Calculated properties

We ran MACE-MPA-0 (machine-learned potential) on MgSc2Rh in P4/mmm, No. 123 and found that its G_Hill is 24.30 GPa, its polycrystalline Young's modulus (Hill) is 64.80 GPa, its elastic stiffness constant C11 is 99.35 GPa, its elastic stiffness constant C12 is 60.95 GPa, its elastic stiffness constant C13 is 55.73 GPa and its elastic stiffness constant C33 is 64.44 GPa.
When BaPt in P6_3/mmc, No. 194 is calculated with PET-OMat-S (machine-learned potential), the G_Hill is 10.56 GPa, the polycrystalline Young's modulus (Hill) is 29.27 GPa, the elastic stiffness constant C11 is 60.51 GPa, the elastic stiffness constant C12 is 31.64 GPa, the elastic stiffness constant C13 is 32.96 GPa and the elastic stiffness constant C33 is 68.69 GPa.
We ran r²SCAN on Ba4AsBr5 in Immm, No. 71 and found that its G_Hill is 11.61 GPa, its polycrystalline Young's modulus (Hill) is 29.64 GPa, its ν (Hill average) is 0.276, its longitudinal wave velocity of the polycrystalline aggregate is 2.994 km s⁻¹ and its polycrystalline shear wave velocity is 1.665 km s⁻¹.
We ran PET-OMat-S (machine-learned potential) on SrPdSn2 in Cmcm, No. 63 and found that its G_Hill is 18.53 GPa, its polycrystalline Young's modulus (Hill) is 49.64 GPa, its ν (Hill average) is 0.340, its longitudinal wave velocity of the polycrystalline aggregate is 3.396 km s⁻¹, its polycrystalline shear wave velocity is 1.673 km s⁻¹ and its Debye temperature derived from elastic moduli is 186.3 K.
We ran r²SCAN on GaAl2P3 in P3m1, No. 156 and found that its G_Hill is 53.99 GPa, its polycrystalline Young's modulus (Hill) is 135.0 GPa, its elastic stiffness constant C11 is 172.0 GPa, its elastic stiffness constant C12 is 54.75 GPa and its elastic stiffness constant C13 is 43.95 GPa.
When BeSnPSb in Cc, No. 9 is calculated with PET-MAD-S 1.6 (machine-learned potential), the G_Hill is 39.62 GPa, the polycrystalline Young's modulus (Hill) is 97.78 GPa, the ν (Hill average) is 0.234, the longitudinal wave velocity of the polycrystalline aggregate is 4.804 km s⁻¹, the polycrystalline shear wave velocity is 2.832 km s⁻¹ and the Debye temperature derived from elastic moduli is 325.9 K.
When LaLiIn5 in P4/mmm, No. 123 is calculated with SevenNet-0 (machine-learned potential), the G_Hill is 17.35 GPa, the polycrystalline Young's modulus (Hill) is 45.78 GPa, the elastic stiffness constant C11 is 59.11 GPa, the elastic stiffness constant C12 is 32.05 GPa, the elastic stiffness constant C13 is 33.22 GPa and the elastic stiffness constant C33 is 65.54 GPa.
We ran PBEsol+D3 on CO2-III in Cmce and found that its G_Hill is 5.42 GPa, its polycrystalline Young's modulus (Hill) is 14.34 GPa and its ν (Hill average) is 0.322. In experiments on CO2 (Pa-3), the Poisson's ratio is 0.26 (80 K). In experiments on CO2 (solid, Pa-3), the Young's modulus is 13.12 GPa (80 K).
When Y3PtLi2 in P-3m1, No. 164 is calculated with SevenNet-0 (machine-learned potential), the G_Hill is 14.03 GPa, the polycrystalline Young's modulus (Hill) is 38.64 GPa, the elastic stiffness constant C11 is 72.28 GPa, the elastic stiffness constant C12 is 50.74 GPa, the elastic stiffness constant C13 is 39.70 GPa and the elastic stiffness constant C33 is 67.63 GPa.
When Ga2BAs2Sb in P3m1, No. 156 is calculated with GGA-PBEsol, the G_Hill is 42.73 GPa, the polycrystalline Young's modulus (Hill) is 107.8 GPa, the elastic stiffness constant C11 is 130.2 GPa, the elastic stiffness constant C12 is 49.17 GPa, the elastic stiffness constant C13 is 35.62 GPa and the elastic stiffness constant C33 is 181.7 GPa.
We ran MACE-MPA-0 (machine-learned potential) on Hf2ZrNi4As4 in I-42m, No. 121 and found that its G_Hill is 60.89 GPa, its polycrystalline Young's modulus (Hill) is 158.3 GPa, its elastic stiffness constant C11 is 208.7 GPa, its elastic stiffness constant C12 is 91.35 GPa, its elastic stiffness constant C13 is 91.76 GPa and its elastic stiffness constant C33 is 217.2 GPa.
We ran rVV10 on C3HClO3 in P21/c and found that its G_Hill is 4.69 GPa, its polycrystalline Young's modulus (Hill) is 12.35 GPa and its ν (Hill average) is 0.318.